Simulation summary

PET-OMat-S (machine-learned potential) gives cubic intermetallic LiMg2Ga (Fm-3m, no. 225) an atomic volume of 18.5 Å^3/atom. Measurements on LiMg2Ga (Fm-3m) find a volume of 17.72 Å³/atom (diffraction).
CHGNet 0.3.0 (machine-learned potential) predicts that ScAl3C3 (P63/mmc) (-0.5% uniaxial strain along [0001]) has an atomic volume of 11.7 Å^3/atom. Measurements on unstrained ScAl3C3 (P63/mmc) find a volume of 11.68 Å³/atom (diffraction).
rigid-ion Morse (force field) predicts that rhombohedral iron scandium oxide FeScO3 (R32, no. 155) (at 4 GPa) has an atomic volume of 10.6 Å^3/atom.
PBE+D3(BJ) predicts that BiSbSeTe2 (P21/m) (-1.2% uniaxial strain along [100]) has an atomic volume of 30.6 Å^3/atom.
r²SCAN+rVV10 predicts that hexagonal molybdenum chromium sulfide MoCrS4 (P-6m2, no. 187) (+2.4% biaxial strain in the (0001) plane) has an atomic volume of 17.8 Å^3/atom.
DFT-PBEsol gives Al2GeO4F2 (Pnma) an atomic volume of 10.2 Å^3/atom. Measurements on it find a volume of 10.11 Å³/atom (302 K, diffraction).
AM05 predicts that hexagonal TiSiC2 (P6_3mc, no. 186) has an atomic volume of 11.6 Å^3/atom.
DFT-PBEsol gives orthorhombic ordered Al2Te0.5Se0.5P (Fmm2, no. 42) (at 6 GPa) an atomic volume of 18.3 Å^3/atom.
PET-OMat-S (machine-learned potential) predicts that orthorhombic ordered PbGe0.5Si2.5 (Cmm2, no. 35) (+0.8% uniaxial strain along [001]) has an atomic volume of 25.5 Å^3/atom.
PET-OMAD-S (machine-learned potential) gives monoclinic lead yttrium indium telluride Pb2YInTe5 (P2_1, no. 4) an atomic volume of 32.6 Å^3/atom.
SevenNet-0 (machine-learned potential) predicts that cubic CsSb2Se6 (Fd-3m, no. 227) has an atomic volume of 33.1 Å^3/atom.
GFN1-xTB (tight binding) predicts that monoclinic gallium aluminum phosphide Ga5AlP6 (Cm, no. 8) (-1% biaxial strain in the (001) plane) has an atomic volume of 22.0 Å^3/atom.